Crystal	Space group	Case	Method	Result	observed
NaAgI2	I-42d, tetragonal	-	r²SCAN+rVV10	energy of formation -0.79 eV per atom	-
LiAgCo2O4	P63/mmc	-	r²SCAN+U	density 6.54 g/cm³; energy above competing phases 3 meV/atom	-
AgInSe2	Pna21	-	hybrid DFT (HSE06)	calculated band gap 1.05 eV	AgInSe2 (chalcopyrite, I-42d): band gap 1.24 eV (direct)
K2Zn3(SeO3)4	C2/c, monoclinic	-	r²SCAN+rVV10	bulk modulus 37 GPa	-
Ca2Ge2Bi	Immm, orthorhombic	spin-restricted	DFT (r2SCAN)	volume 26.1 Å³ per atom	-
BaEr6Ir2Po2	Imm2, orthorhombic	-	DFT (r2SCAN)	density 10.29 g/cm³; energy above competing phases 154 meV/atom; states at Fermi level 0.63 per eV per atom	-
AgGaSi2P4	Pm, monoclinic	-	HSEsol	net moment 0.00 μB per atom	-
KPrS2	R-3m, rhombohedral	-	HSEsol	energy of formation -2.05 eV per atom	-
MgH2	P4/nmm, tetragonal	-	DFT (r2SCAN)	density 1.72 g/cm³; cohesive energy 2.28 eV/atom	MgH2 (P42/mnm): density 1.4 g/cm³, cohesive energy 658.3 kJ/mol (298 K)
LiMnF4	P21/c	-	HSE06+D3	volume 10.8 Å³ per atom	-
CoSeCl	P-3m1, trigonal	-	r²SCAN+rVV10	density 5.13 g/cm³; energy above competing phases 70 meV/atom; cohesive energy 3.65 eV/atom	-
LiLu5Ti2O12	P21/c, monoclinic	compare: mixture	LDA against the same mixture	energy in LDA above the mixture of its competing phases 31 meV per atom	-
Fe2InO4	P1	-	r²SCAN+U	density 5.71 g/cm³; energy above competing phases 33 meV/atom	-
AlCrVO7	P21/c, monoclinic	-	DFT (r2SCAN)	energy of formation -2.34 eV per atom	-
BaRhO3	P63/mmc, hexagonal	-	DFT (PBE)	energy of formation -1.65 eV per atom	-
Pb2SeF2	P-3m1, trigonal	-	r²SCAN+rVV10	density 8.08 g/cm³; energy above competing phases 58 meV/atom; cohesive energy 3.90 eV/atom	-
CsHSe	P4/nmm, tetragonal	-	hybrid DFT (HSE06)	calculated band gap 3.31 eV	-
Ho3Hf2B10	P6/mmm, hexagonal	-	DFT (PBE)	density 9.61 g/cm³; states at Fermi level 0.25 per eV per atom	-
AlNb3O6	R-3, rhombohedral	-	DFT (r2SCAN)	density 5.31 g/cm³; cohesive energy 6.71 eV/atom; states at Fermi level 0.09 per eV per atom	-
Co2Mn3S4Br2	P-4m2	-	r²SCAN+rVV10	density 3.91 g/cm³; energy above competing phases 44 meV/atom; cohesive energy 4.11 eV/atom	-
Tl2TeCl6	P21/c, monoclinic	-	DD-r²SCANH with spin-orbit coupling	excess of the least direct gap over the band gap by DD-r2SCANH 0.14 eV	-
NiPdF4	I41md, tetragonal	-	r²SCAN+U fit to orders, Monte Carlo	Néel temperature by the fit to orders 110 K	-
NaIO4	P21212, orthorhombic	-	hybrid DFT (HSE06)	calculated band gap 1.75 eV	-
Rb2MnPtF6	I4/mmm, tetragonal	-	DFT (r2SCAN)	density 5.20 g/cm³; energy above competing phases 256 meV/atom; cohesive energy 4.02 eV/atom	-
Fe3Co3SiP2	P-62m, hexagonal	-	DFT (r2SCAN)	net moment 0.95 μB per atom	-
CaFeO3	Imma, orthorhombic	-	r²SCAN+U	largest atomic moment 3.48 μB; magnetisation 0.87 T; size of the spin polarisation at Fermi level 100 %	CaFeO3 (Pnma): ordered moment 3.5 μB (for Fe, the larger of two Fe moments, in a spiral model, at 15 K, by neutron diffraction, on a powder)
Rb3Ba2BiI4	P63/mmc, hexagonal	-	DFT (r2SCAN)	energy of formation -1.65 eV per atom	-
NaHF(BF4)	P-1	-	DFT (r2SCAN)	density 2.52 g/cm³; energy above competing phases 6 meV/atom; cohesive energy 4.54 eV/atom	-
CoInF6	P-1, triclinic	-	r²SCAN+U	volume 13.1 Å³ per atom	-
NaAlSeCl2	Ima2, orthorhombic	-	G0W0@r²SCAN, before the exciton	calculated band gap by G0W0, before the exciton 5.89 eV	-
MgBe3H8	P-4, tetragonal	-	hybrid DFT (HSE06)	calculated least direct gap 6.75 eV	-
N3S4Cl	P21/m	-	r²SCAN+D4	energy of formation 0.34 eV per atom	-